First-principles data

| crystal | space group | measured | method | remark | result |
|---|---|---|---|---|---|
| rhombohedral W<sub>6</sub>Ta | R-3m | - | EAM (force field) | without LO-TO splitting | maximum zone-center phonon frequency (no LO-TO splitting) 199 1/cm |
| WTi4C5 | I4/m | - | PET-OMAD-S (machine-learned potential) | without LO-TO splitting | maximum zone-center phonon frequency (no LO-TO splitting) 676 1/cm |
| orthorhombic Al<sub>2</sub>GaScN<sub>4</sub> | Cmmm | - | r²SCAN | - | ΔH<sub>f</sub> -1.2 eV atom⁻¹ |
| monoclinic Zn<sub>4</sub>AsPN<sub>6</sub> | Cm | - | r2SCAN+D4 | - | ΔH<sub>f</sub> -0.4 eV atom⁻¹ |
| monoclinic Zn<sub>2</sub>SrF<sub>6</sub> | C2/m | - | LDA | doubtful: it includes the strain energy of another functional's geometry | ΔH<sub>f</sub> -3.0 eV atom⁻¹ |
| rhombohedral Al<sub>4</sub>SiGe<sub>3</sub>O<sub>14</sub> | R-3m | - | DD-r2SCANH+SOC | - | computed bandgap 6.0 eV |
| MnRh2Ga | Fm-3m | - | MACE-MPA-0 (machine-learned potential) | - | volume per atom 14 Å³/atom |
| triclinic Hg<sub>4</sub>Mg<sub>2</sub>Se<sub>3</sub>S<sub>3</sub> | P1 | - | rSCAN | - | hole effective mass m<sub>h</sub>* harmonically averaged over directions 0.217 m₀ |
| Ti3V3C2N4 | P3m1 | - | r²SCAN | - | volume per atom 9 Å³/atom |
| orthorhombic Fr2AgBiBr3Cl3 | Fmm2 | - | PBE0-1/3 | - | computed bandgap 3.7 eV |
| tetragonal Au<sub>2</sub>ZrSr | P4/mmm | - | HSE06 | - | volume per atom 24 Å³/atom |
| orthorhombic palladium monotelluride (PdTe) | Cmcm | PdTe (P63/mmc): volume 21.17 Å³/atom (diffraction) | HSE12 | - | volume per atom 21 Å³/atom |